crystal  space group  system  theory  remark  result  expt.
ordered MgSe0.25Te0.75  P-4m2  -  MACE-MPA-0 (machine-learned potential)  -  shear modulus (Hill average) 13.44 GPa; Young's modulus (Hill average) 36.19 GPa; elastic constant C11 61.95 GPa; elastic constant C12 22.40 GPa; elastic constant C13 33.26 GPa; elastic constant C33 51.98 GPa  -
FePd3Co3Al  P-4m2  -  EAM (force field)  -  shear modulus (Hill average) 50.09 GPa; Young's modulus (Hill average) 135.9 GPa; elastic constant C11 193.0 GPa; elastic constant C12 144.4 GPa; elastic constant C13 139.2 GPa; elastic constant C33 192.2 GPa  -
Zr2SiGe3N8  Cm  -  PET-OMAD-S (machine-learned potential)  -  shear modulus (Hill average) 85.30 GPa; Young's modulus (Hill average) 224.4 GPa; Poisson's ratio (Hill average) 0.315; longitudinal speed of sound in a polycrystal 7.362 km/s; transverse speed of sound in a polycrystal 3.823 km/s; elastic Debye temperature 573.0 K  -
WReO6  P4/mmm  -  PET-OMAD-S (machine-learned potential)  -  shear modulus (Hill average) 126.3 GPa; Young's modulus (Hill average) 322.5 GPa  -
HfMo3N4  P2/m  -  MACE-MPA-0 (machine-learned potential)  -  shear modulus (Hill average) 160.7 GPa; Young's modulus (Hill average) 417.6 GPa  -
gallium bismuthide  F-43m  on the lattice of GaSb  PBE+D3(BJ)  -  shear modulus (Hill average) 22.73 GPa; Young's modulus (Hill average) 61.14 GPa; elastic constant C11 84.85 GPa; elastic constant C12 56.09 GPa; elastic constant C44 30.90 GPa; Poisson's ratio (Hill average) 0.345  -
tellurium  P4/mmm  -  PET-MAD-S 1.6 (machine-learned potential)  -  shear modulus (Hill average) 8.88 GPa; Young's modulus (Hill average) 25.07 GPa; Poisson's ratio (Hill average) 0.412; longitudinal speed of sound in a polycrystal 3.018 km/s; transverse speed of sound in a polycrystal 1.166 km/s; elastic Debye temperature 123.4 K  Te (P3121): Young's modulus 41.4 GPa, longitudinal speed of sound 2610 m/s, Debye temperature 153 K (low temperature limit); Te (P3221): transverse speed of sound 1.41 km/s (polycrystal, 98% dense, ultrasonic pulse-echo); Te (hexagonal, P3121): Poisson's ratio 0.33; Te (trigonal, P3121): shear modulus 16 GPa
zinc telluride  P6222  -  PET-MAD-S 1.6+D3(BJ) (machine-learned potential)  -  shear modulus (Hill average) 31.32 GPa; Young's modulus (Hill average) 79.15 GPa; Poisson's ratio (Hill average) 0.264; longitudinal speed of sound in a polycrystal 3.934 km/s; transverse speed of sound in a polycrystal 2.229 km/s; elastic Debye temperature 251.0 K  ZnTe (F-43m): shear modulus 23.4 GPa, Young's modulus 60 GPa (polycrystal, 298 K), Poisson's ratio 0.3, longitudinal speed of sound 3.8 km/s (298 K); ZnTe (sphalerite, F-43m): Debye temperature 226 K (0 K)
InGa2Al2As5  Imm2  -  SevenNet-l3i5 (machine-learned potential)  -  shear modulus (Hill average) 29.20 GPa; Young's modulus (Hill average) 75.22 GPa  -
ordered Ga0.8Al0.2As  I-4m2  -  GFN1-xTB (tight binding)  -  shear modulus (Hill average) 27.89 GPa; Young's modulus (Hill average) 71.39 GPa; Poisson's ratio (Hill average) 0.280; Vickers hardness (empirical estimate) 4.212 GPa; longitudinal speed of sound in a polycrystal 4.360 km/s; transverse speed of sound in a polycrystal 2.411 km/s  -
ordered Sn0.125Si0.875  P-43m  on the lattice of GeSi7  PET-OMat-S (machine-learned potential)  -  shear modulus (Hill average) 49.64 GPa; Young's modulus (Hill average) 127.6 GPa; elastic constant C11 146.9 GPa; elastic constant C12 75.25 GPa; elastic constant C44 61.76 GPa; Poisson's ratio (Hill average) 0.285  -
GdTl3  Pm-3m  -  PET-OMat-S (machine-learned potential)  -  shear modulus (Hill average) 21.82 GPa; Young's modulus (Hill average) 56.41 GPa; elastic constant C11 64.43 GPa; elastic constant C12 35.79 GPa; elastic constant C44 28.94 GPa; Poisson's ratio (Hill average) 0.293  -
RbLaRu2O6  P4/mmm  -  MACE-MPA-0 (machine-learned potential)  -  shear modulus (Hill average) 57.30 GPa; Young's modulus (Hill average) 154.8 GPa; elastic constant C11 222.5 GPa; elastic constant C12 137.2 GPa; elastic constant C13 139.6 GPa; elastic constant C33 286.2 GPa  -
ordered AuGa0.25Al1.75  R3m  -  MACE-MPA-0 (machine-learned potential)  -  shear modulus (Hill average) 41.62 GPa; Young's modulus (Hill average) 109.9 GPa; elastic constant C11 164.0 GPa; elastic constant C12 74.07 GPa; elastic constant C13 67.52 GPa; elastic constant C33 169.4 GPa  -
In5P4As  I-4  -  PET-OMAD-S+D3(BJ) (machine-learned potential)  -  shear modulus (Hill average) 30.14 GPa; Young's modulus (Hill average) 78.58 GPa; elastic constant C11 99.71 GPa; elastic constant C12 45.89 GPa; elastic constant C13 54.27 GPa; elastic constant C33 91.69 GPa  -
CoAg2  P-3m1  -  SevenNet-0 (machine-learned potential)  not the ground state  shear modulus (Hill average) 27.81 GPa; Young's modulus (Hill average) 76.62 GPa; elastic constant C11 195.2 GPa; elastic constant C12 119.7 GPa; elastic constant C13 61.43 GPa; elastic constant C33 120.3 GPa  -